InAl2GaO6 (space group R3); r²SCAN; computed minimum direct energy gap: 3.902 eV
LaMn2Ge2 (space group I4/mmm), spins alternating (110) planes; GGA-PBEsol; magnetic moment: 0.1 Bohr magnetons per atom [measured: LaMn2Ge2 (I4/mmm): saturation moment per atom = 0.62 μB (single crystal, 0 K, magnetization)]
GaTe, two-dimensional structure, in-plane uniaxial ε = +1.5%, ⊥ shortest lattice translation; r²SCAN; ionisation energy: 5.5 eV
CoPtSSe (space group P-6m2, #187); GGA-PBE (remark: not the ground state); density: 9.482 g/cm³; average distance from each atom to its closest neighbor: 2.498 Å; lattice parameter a: 3.676 Å; cell parameter along the c axis: 21.85 Å; avg. NN distance at the Pt site (8 neighbors): 2.668 Å
ZnTe (space group P6<sub>4</sub>22, #181); PET-OMat-S (machine-learned potential); shear modulus (VRH average): 26.23 GPa; VRH-averaged elastic modulus E: 66.28 GPa; ΔE relative to the WZ phase: 134.6 meV per atom; ν (Hill average): 0.263; longitudinal acoustic velocity (polycrystalline average): 3.679 km/s; transverse acoustic velocity v<sub>T</sub> in polycrystalline form: 2.085 km/s [measured: ZnTe (F-43m): shear modulus = 23.5 GPa, Young's modulus = 61.1 GPa, Poisson's ratio = 0.31, longitudinal speed of sound = 3.8 km/s (298 K)]
ordered Hf<sub>0.5</sub>Ti<sub>0.5</sub>SiO<sub>4</sub> (space group Immm, #71); PBEsol+U; mean atomic volume: 10 Å³/atom
ordered CdS<sub>0.5</sub>Se<sub>0.5</sub> (space group Cm, #8), Cm atomic arrangement with 44% mixed pairs; HSE06@PBE; computed band-gap energy: 1.5 eV
TiB (space group Pnma); CHGNet 0.3.0 (machine-learned potential); mean atomic volume: 11 Å³/atom [measured: volume = 10.67 Å³/atom (diffraction)]
chalcopyrite CuGaS<sub>2</sub>; GGA-PBE; computed minimum direct energy gap: 0.654 eV [measured: band gap = 2.43 eV (chalcopyrite)]
Ge3ZrPtS7 (space group I4mm); r²SCAN (remark: doubtful: it includes the strain energy of another functional's geometry); formation energy from the elements: -0.3 eV atom⁻¹
Ta<sub>3</sub>VSe<sub>10</sub> (space group Cm, #8), under biaxial strain of +1% in the (001) plane; MACE-MPA-0 (machine-learned potential) (remark: doubtful: it relaxed to a cell whose proportions differ from the given one's by over 8%); energy relative to the unstrained structure: 0.788 meV per atom; mean in-plane normal stress in the tension-positive convention: 0.407 GPa
ThSbTe (space group P4/nmm, #129); r²SCAN; lowest zone-centre optic mode frequency (negative when imaginary): 54.72 cm^-1
NiPbC (space group F-43m); MACE-MPA-0 (machine-learned potential); lowest zone-centre optic mode frequency (negative when imaginary): -123.6 cm^-1
TiAlN<sub>2</sub> (space group R3m, #160); PET-MAD-S 1.6 (machine-learned potential); mean atomic volume: 11 Å³/atom
ZrPtSb<sub>2</sub>Br<sub>2</sub> (space group Pm, #6); rVV10; formation energy from the elements: -0.6 eV atom⁻¹
TaMo<sub>3</sub>N<sub>4</sub> (space group C2/m, #12); r²SCAN; formation energy from the elements: -0.6 eV atom⁻¹